Calculated properties

ordered In₀.₂Al₀.₈Sb in Imm2, #44, Ge_Al defect (site 1 of 2), Ge doping level: 25% by PBE => lattice constant a 4.476 Å, lattice constant b 22.56 Å, lattice constant c 6.351 Å, mean distance from the doped site to its 4 nearest neighbours 2.774 Å, change in volume per atom 2.215 %
In₂O₃ in R3m, #160 by r²SCAN => lattice constant a 3.507 Å, lattice constant c 18.91 Å
BaB6 in R-3m, under +3% of biaxial strain in the (111) plane by PBEsol => lattice constant a 6.186 Å, lattice constant c 7.239 Å
Pb₃Sn₂S₄Se in Cm, #8, Sb_Sn defect (next to 3 S and 3 Se), 1/6 substitution by PBE => lattice constant a 7.296 Å, lattice constant b 4.177 Å, lattice constant c 17.71 Å, mean distance from the doped site to its 6 nearest neighbours 2.878 Å, change in volume per atom -0.407 %
ordered Si₀.₅Sn₀.₅ in R3m, #160, Ga_Si defect (next to 3 Si and 1 Sn), Ga doping level: 6.25% by PBEsol => lattice constant a 4.203 Å, lattice constant c 42.12 Å, mean distance from the doped site to its 4 nearest neighbours 2.534 Å, change in volume per atom 0.177 %
ordered NiGe₀.₅Si₀.₅ in P2₁/m, #11, Co_Ni defect (site 1 of 2), Co doping level: 6.25% by PBEsol => lattice constant a 5.230 Å, lattice constant b 3.345 Å, lattice constant c 5.688 Å, mean distance from the doped site to its 10 nearest neighbours 2.503 Å, change in volume per atom -0.215 %
Li2Sb2Se3S in P1 by PBEsol => lattice constant a 5.553 Å, lattice constant b 5.583 Å, lattice constant c 6.884 Å
elpasolite K₂NaAlF₆, Ag_Na defect, 1/4 substitution by r²SCAN => lattice constant a 8.158 Å, mean distance from the doped site to its 6 nearest neighbours 2.305 Å, change in volume per atom 3.300 %
TaMoN2 in P63/mmc, O substituting for N, 25% O by r²SCAN => lattice constant a 2.886 Å, lattice constant c 11.80 Å, mean distance from the doped site to its 6 nearest neighbours 2.331 Å, change in volume per atom 1.830 %
WMoS₃Se in P3m1, #156, Cr_Mo defect, 1/4 substitution by PBE+D3(BJ) (remark: doubtful) => lattice constant a 3.170 Å, lattice constant c 12.23 Å, mean distance from the doped site to its 6 nearest neighbours 2.328 Å, change in volume per atom -1.079 %
CdInAlO₄ in Imma, #74, Tl_Cd defect, 1/4 substitution by PBE => lattice constant a 6.103 Å, lattice constant b 6.509 Å, lattice constant c 8.995 Å, mean distance from the doped site to its 4 nearest neighbours 2.276 Å, change in volume per atom 1.508 %
Zr₂N in P4₂/mnm, #136 by PBEsol => lattice constant a 5.371 Å, lattice constant c 3.275 Å, density 6.905 g/cm³, mean distance to the nearest neighbour 2.250 Å, shortest distance between two atoms 2.250 Å
GaAl₂Sb₃ in P3m1, #156 by r²SCAN => lattice constant a 4.362 Å, lattice constant c 10.68 Å
Hg₃Zn₃STe₅ in P3m1, #156, Cu_Zn defect (site 2 of 3), Cu doping level: 16.7% by r²SCAN => lattice constant a 4.371 Å, lattice constant c 21.77 Å, mean distance from the doped site to its 4 nearest neighbours 2.607 Å, change in volume per atom -1.318 %
HfZr₂NbO₈ in Cmm2, #35 by PBEsol => lattice constant a 6.815 Å, lattice constant b 6.861 Å, lattice constant c 6.360 Å, density 6.498 g/cm³, mean distance to the nearest neighbour 2.050 Å, mean distance from Nb to its 6 nearest neighbours 2.036 Å
Cs₂AgTaS₄ in Fddd, #70 by PBEsol => lattice constant a 5.876 Å, lattice constant b 14.07 Å, lattice constant c 24.40 Å, density 4.496 g/cm³, mean distance to the nearest neighbour 2.627 Å, mean distance from Ag to its 4 nearest neighbours 2.516 Å [experiment: a = 5.976, b = 14.098, c = 24.61 Å (diffraction, on the paper's own axes)]
alumotantite (AlTaO₄) by PBEsol => lattice constant a 4.472 Å, lattice constant b 11.29 Å, lattice constant c 4.763 Å, density 7.510 g/cm³, mean distance to the nearest neighbour 1.890 Å, shortest distance between two atoms 1.878 Å [experiment: a = 4.473, b = 11.308, c = 4.775 Å (diffraction, on the paper's own axes), density = 7.47 g/cm³ (alumotantite)]
MoS₂, two-dimensional crystal, at an in-plane biaxial strain of -2.4% by PBE => lattice constant a 3.107 Å, height between the outermost atoms 3.178 Å
SnSi5Ge6 in P-4m2, Al substituting for Si (site 3 of 3), 20% Al by PBE => lattice constant a 4.001 Å, lattice constant c 17.62 Å, mean distance from the doped site to its 4 nearest neighbours 2.523 Å, change in volume per atom 1.808 %
Hf2TaWC3 in R3m, Sc substituting for Ta, 1 in 4 by PBE => lattice constant a 3.200 Å, lattice constant c 30.76 Å, mean distance from the doped site to its 6 nearest neighbours 2.284 Å, change in volume per atom 0.812 %
Ti3IrSi4 in Pm by r²SCAN => lattice constant a 4.911 Å, lattice constant b 3.760 Å, lattice constant c 6.215 Å, β of the conventional cell 91.66 °
bcc Ra by r²SCAN => lattice constant a 5.262 Å, density 5.153 g/cm³, mean distance to the nearest neighbour 4.557 Å, shortest distance between two atoms 4.557 Å [experiment: a = 5.15 Å (bcc), density = 5.5 g/cm³ (bcc, 293 K)]
ordered Mg₀.₇₅Zn₀.₂₅O in Pm, #6 by PBEsol => lattice constant a 5.105 Å, lattice constant b 3.283 Å, lattice constant c 5.659 Å
VB in Fm3̄m, #225 by LDA => lattice constant a 4.209 Å, density 5.502 g/cm³, mean distance to the nearest neighbour 2.104 Å, mean distance from V to its 6 nearest neighbours 2.104 Å [experiment: VB (CrB type, Cmcm): density = 5.44 g/cm³ (pycnometry)]